PBEsol+SOC gives rhombohedral Er2BiTe (space group R-3m) (on the lattice of Y2BiTe) a net magnetization of 1.17 μB/atom.

WC gives cubic RhNiCu2 (space group Fm-3m) a net magnetization of 0.30 μB/atom.

LDA predicts that rhombohedral NaRuF6 (space group R-3) (-0.5% biaxial strain in the (0001) plane) has a net magnetization of 0.38 μB/atom.

PBEsol predicts that hexagonal WVTe4 (space group P-6m2) has a net magnetization of 0.16 μB/atom.

r2SCAN gives MnRh2Al3 (space group P4/mmm) (+1% biaxial strain in the (110) plane) a net magnetization of 0.45 μB/atom.

r2SCAN predicts that monoclinic ZrVSe4 (space group C2/m) has a net magnetization of 0.19 μB/atom.

LDA gives tetragonal Co2NiZnN (space group P4/mmm) a net magnetization of 0.25 μB/atom.

HSE06 predicts that tetragonal Co2NiAl (space group P4/mmm) has a net magnetization of 0.85 μB/atom.

PBEsol+SOC predicts that TiCr3N4 (space group Pm-3m) (remark: not the ground state) has a net magnetization of 0.95 μB/atom.

LDA predicts that rhombohedral Ba2LaRuO6 (space group R-3) (+1.5% biaxial strain in the (0001) plane, other dimensions held) (remark: not the ground state) has a net magnetization of 0.29 μB/atom.

PBEsol+SOC gives tetragonal FeCo2PdN (space group P4/mmm) a net magnetization of 1.22 μB/atom.

BLYP predicts that monoclinic KLa2RuO6 (space group C2/m) (remark: not the ground state) has a net magnetization of 0.30 μB/atom.

LDA+SOC gives cubic NbMn4In (space group F-43m) a net magnetization of 1.09 μB/atom.

HSE06 predicts that orthorhombic ReFeB2 (space group Amm2) (on the lattice of MnFeB2) has a net magnetization of 0.69 μB/atom.

PBEsol+SOC gives MnAl2S2Se2 (space group P1) a net magnetization of 0.71 μB/atom.

LDA+SOC predicts that cubic strontium ferrate(IV) (+1.5% biaxial strain in the (110) plane) has a net magnetization of 0.69 μB/atom. As measured, unstrained SrFeO3 (Pm-3m) has a saturation moment per atom of 0.7 μB (in a saturating field, 4 K, pulsed-field magnetization along [111]).